Calculated properties

Q: What does LDA give for the (010) surface of Ga4P3Sb (space group Cm) (7.9 Å film)?
A: The ionization energy is 5.32 eV.

Task: estimate the r2SCAN result for a neutral Pt vacancy in CaPdPtGe₂ (space group No. 119) (25 atoms/cell).
Answer: density of states within about 0.4 eV of the Fermi level 0.472 states/eV per atom

Task: estimate the PBEsol result for RbErO₂ (space group No. 166).
Answer: lattice constant a 3.442 Å, lattice constant c 19.23 Å, density 7.186 g/cm³, mean distance to the nearest neighbour 2.432 Å and shortest distance between two atoms 2.283 Å
As measured, RbErO2 (R-3m) has a = 3.45, c = 19.4 Å (diffraction).

Task: estimate the PBEsol result for a Fe dopant on an Al site (site 1 of 2) in Ti₂Ru₅Al₃ (space group No. 2) (1 of 9 replaced).
Answer: substitution energy 1.61 eV

Q: What does PBEsol give for a (001) film of NbV6Mo2 (about 9 Å thick (on the ordered crystal's own axes), with Cr for the outermost V)?
A: The mean distance to the nearest neighbour is 2.442 Å, the height between the outermost atoms is 7.211 Å and the distance from a replaced site to the nearest atom of the rest of the film is 2.327 Å.

Task: estimate the PBEsol result for a C14 TiZn₂(101̄0) slab (film 13.0 angstroms in thickness).
Answer: density of states within about 0.2 eV of the Fermi level 0.657 states/eV per atom, spin polarisation near the Fermi level -3.56 % and largest spin moment on one atom 0.991 μB

Q: What does HSE06 give for a Cu dopant on a Mg site in AlB2-type magnesium diboride (space group No. 191) (12.5% Cu substitution)?
A: The density of states within about 0.4 eV of the Fermi level is 0.173 states/eV per atom.

Q: What does BLYP give for CrAl (space group No. 62) (remark: doubtful)?
A: The largest spin moment on one atom is 0.068 μB.

Task: estimate the HSE06 result for a BaAu₂GeTe₄(010) slab (space group No. 23) (film 15.9 angstroms in thickness).
Answer: calculated band gap 1.14 eV

Q: What does PBEsol give for CdCu₅As₂S₆Se₂ (space group No. 1) (two dopants in close proximity)?
A: The density of states within about 0.4 eV of the Fermi level is 0.339 states/eV per atom.

Q: What does LDA give for BiTeO₃I (space group No. 14)?
A: The calculated widest gap near the Fermi level is 2.360 eV and the calculated gap between filled and empty levels is 2.360 eV.

Q: What does r2SCAN give for a Hf₂Fe₃Sn(101̄0) slab (space group No. 194) (film 4.4 angstroms in thickness)?
A: The net magnetic moment is 0.78 μB/atom.

Task: estimate the LDA result for disilver carbonate (space group No. 174).
Answer: calculated widest gap near the Fermi level 0.430 eV and calculated gap between filled and empty levels 0.430 eV
Measurements on Ag2CO3 (monoclinic, P21/m) find a band gap of 2.5 eV.

Task: estimate the HSE06 result for the (100) surface of HfIr2In (space group I4/mmm) (4.3 Å film) (remark: doubtful: it includes the strain energy of another functional's geometry).
Answer: surface energy 2.11 J/m2

Task: estimate the HSE06 result for the (101) surface of Zr5NiZn4 (space group P4/mmm) (9.6 Å film).
Answer: density of states within about 0.2 eV of the Fermi level 0.578 states/eV per atom

Task: estimate the HSE06 result for a BaZrP₂(112̄0) slab (space group No. 166) (film 3.9 angstroms in thickness).
Answer: calculated band gap 1.70 eV